Calculated properties

Formula  Symmetry  Case  lab value  Theory  Remark  Result
Sr2CuWO6  I4/m  +1.5% biaxial strain in the (100) plane, other dimensions held  -  optB88-vdW  -  density of states within about 0.2 eV of the Fermi level 0.300 states/eV per atom
Ru₂Cu₃Ti₅  #156  lattice fixed to that of Ti₅Cu₃Al₂  -  DFT-HSE06  -  density of states within about 0.2 eV of the Fermi level 0.690 states/eV per atom
C₄H₂N₂O₄  #14  under 4.5 GPa  -  rVV10  -  volume 8.6 Å³ per atom
Ge₅SSe₂Te₂  #166  -  -  DFT-PBEsol  -  volume 22.6 Å³ per atom
Cr₂Cu₂Ba₂TeS₅  #6  -  -  DFT (LDA)  -  largest spin moment on one atom 2.782 μB
Cr3Au5  Cmmm  at 4 GPa  -  HISS  not the ground state  density of states within about 0.2 eV of the Fermi level 0.242 states/eV per atom; spin polarisation near the Fermi level -4.31 %; largest spin moment on one atom 4.166 μB
AlCuPt₂  #10  -  -  DFT (LDA)  doubtful: it includes the strain energy of another functional's geometry  formation energy -0.50 eV per atom
Na₂H₁₆SO₁₂  #2  biaxially strained by +2.25% in the (001) plane  -  DFT (LDA)  -  theoretical band gap 4.99 eV
Ag₃ScAs₂O₈  #12  biaxially strained by +1.6% in the (100) plane  -  DD-PBE0  -  theoretical band gap 3.13 eV
Cd₅Ru₆P  #71  under 20 GPa  -  AM05  -  net magnetic moment 0.00 μB per atom
Ga₂Rh₂ZrHfMg₂  #42  -  -  r2SCAN+rVV10  -  theoretical band gap 0.00 eV
C₆H₈N₂O₂  #14  under 3 GPa  C6H8N2O2 (P21/c) at ambient pressure: volume 8.64 Å³/atom (173 K, diffraction)  HSE06+D3(BJ)  -  volume 7.5 Å³ per atom
SnTiBa₂O₆  #225  -  -  DFT-PBEsol  -  theoretical smallest direct gap 3.072 eV
C6H16CoN10O8  P-1  +3.6% biaxial strain in the (001) plane  unstrained C6H16CoN10O8 (P-1): volume 8.76 Å³/atom (193 K, diffraction)  HSE06+D3  -  volume 9.0 Å³ per atom
PoSe2  R-3m  +3% uniaxial strain along [1-100], other dimensions held  -  rev-vdW-DF2  -  energy relative to the unstrained cell 5.366 meV/atom; uniaxial stress, positive in tension 1.987 GPa
C₈H₁₀N₂  #14  under 2 GPa  -  DFT-r2SCAN  -  hole mass (harmonic mean over directions) 1.424 m_e
Rh₂YGeP  #107  -  -  DFT-PBEsol  -  formation energy -1.06 eV per atom
CaSn2S3  P-3m1  at 1.5 GPa  -  DFT-PBEsol  -  volume 23.1 Å³ per atom
HNiS₂  #31  -  -  LAK  -  reflectance at 589 nm 34.01 %; refractive index at 589 nm 3.172; extinction coefficient at 589 nm 1.349; refractive index at 193 nm 1.437; extinction coefficient at 193 nm 0.996
RbIrF6  R-3m  -  -  DFT-r2SCAN  -  volume 16.2 Å³ per atom
Sn5Ge3O8  P4mm  +0.75% biaxial strain in the (001) plane  -  r2SCAN+rVV10  -  lattice constant a 3.741 Å; lattice constant c 18.29 Å; density 6.094 g/cm³; mean distance to the nearest neighbour 2.151 Å; shortest distance from Sn to its first shell of neighbours 2.204 Å; longest distance from Sn to its first shell of neighbours 2.210 Å
Ti₂Sc₂O₇  #227  -  -  SevenNet-l3i5 (machine-learned potential)  -  lowest optical phonon at the zone centre (negative if imaginary) -153.1 cm⁻¹
BAs  #136  lattice fixed to that of BP  -  DFT-HSE06  -  mean electron effective mass 0.31 electron masses
Rb₂GeClBr₅  #107  -  -  GLLB-SC  -  theoretical smallest direct gap 2.313 eV